GGA-PBE gives O8RuTiW2 (Pm) ((001) biaxial strain, ε = +1.5%) an a-axis lattice constant of 4.905 angstrom, a unit-cell parameter b of 2.898 angstrom, a c-axis length of 9.489 angstrom, a ρ_calc of 7.936 g/cm³, a nearest-neighbor distance averaged over all atoms of 1.939 angstrom and a shortest W nearest-neighbour distance of 1.851 angstrom.
PET-OMat-S (machine-learned potential) predicts that HfTi2NbN4 (P2/m) has a cell volume per atom of 11 Å3/atom.
LDA gives AsBr2Cr2I (Pmm2) (in the Cr2PBr2I lattice) a net magnetization of 1.0 μB per atom.
LDA gives CsKMgSe2 (P-4m2) (4.5 GPa) a cell volume per atom of 29 Å3/atom.
r²SCAN0 gives HfO8TiZr2 (C2/m) a computed energy gap of 5.2 eV.
r²SCAN gives Ta2NbMoP4 (P3m1) (+1.5% biaxial strain in the (0001) plane) an a-axis lattice constant of 3.353 angstrom, a c-axis length of 12.98 angstrom, a ρ_calc of 8.868 g/cm³, a nearest-neighbor distance averaged over all atoms of 2.518 angstrom, a shortest Mo nearest-neighbour distance of 2.482 angstrom and a largest Mo–ligand distance in the first coordination shell of 2.483 angstrom.
SevenNet-0 (machine-learned potential) predicts that GePt4Si (P-6m2) (remark: doubtful: it relaxed to a cell whose proportions differ from the given one's by over 8%) has a heat of formation of -0.4 eV/atom.
PET-OMat-S (machine-learned potential) gives Cd3MgTe4 (Cm) a cell volume per atom of 36 Å3/atom.
LDA predicts that Pb6C5Ge (P31m) has a cell volume per atom of 20 Å3/atom.
GGA-PBE gives Ba2ScBiO6 (P4/mmm) a lowest q = 0 optical phonon frequency ν_opt (minus sign if imaginary) of 76.43 cm-1.
r²SCAN predicts that Cr3Mo4N8Ti (P3m1) (8 GPa) has an a-axis lattice constant of 2.784 angstrom, a c-axis length of 21.65 angstrom, a ρ_calc of 7.992 g/cm³, a nearest-neighbor distance averaged over all atoms of 2.079 angstrom, a shortest N nearest-neighbour distance of 2.015 angstrom and a largest N–ligand distance in the first coordination shell of 2.195 angstrom.
SevenNet-0 (machine-learned potential) predicts that O5STi (Pnma) has a cell volume per atom of 14 Å3/atom. Experiment gives it a volume of 12.95 Å³/atom (298 K, diffraction).
r²SCAN gives C4PbSi4Sn (P3m1) (remark: doubtful: it includes the strain energy of another functional's geometry) a heat of formation of 0.3 eV/atom.
GGA-PBEsol gives magnesium fluoride (Imma) (relaxed from Imma) a computed energy gap of 6.4 eV. Measurements on MgF2 (P42/mnm) find an optical gap of 11.8 eV (single crystal).
LDA predicts that cubic germanium monosulfide (Fm-3m) (remark: doubtful: it includes the strain energy of another functional's geometry) has an energy relative to the Pnma phase of 18.00 meV/atom.
PBE+D3(BJ) gives a two-dimensional crystal of tin(IV) sulfide a lowest q = 0 optical phonon frequency ν_opt (minus sign if imaginary) of 191.9 cm-1.
r²SCAN predicts that BaCaNb2O6 (P4/mmm) (+0.75% uniaxial strain along [100]) has a cell volume per atom of 13 Å3/atom.
GGA-PBE gives BaNb2O6Pb (P4/mmm) (remark: doubtful: it includes the strain energy of another functional's geometry) a heat of formation of -2.4 eV/atom.
GGA-PBEsol gives MoAg (Cmmm) (+2% uniaxial strain along [001], other dimensions held) a D(E) averaged from about 0.2 eV below to about 0.2 eV above E_F of 0.739 states/eV per atom.
GLLB-SC gives aluminium phosphate (I-4) an effective mass of electrons of 0.61 m_e.
r²SCAN predicts that Cs3F8V (P6_3mc) has a maximum site-projected spin moment of 0.000 μ_B.
LDA predicts that iron monosilicide (P6_3/mmc) (hexagonal wurtzite as starting point) has a computed energy gap of 0.0 eV. Measurements on FeSi (cubic, P213) find a band gap of 0.06 eV (approximate, below 100 K; gap closes at higher temperature).
GGA-PBEsol gives NaLiTa2O6 (R3) (remark: doubtful) a computed energy gap of 4.5 eV.
rSCAN gives AuCuIn8 (C222) (remark: doubtful: the k-mesh, or the interpolation on it, may be too coarse) a D(E) averaged from about 0.2 eV below to about 0.2 eV above E_F of 0.366 states/eV per atom.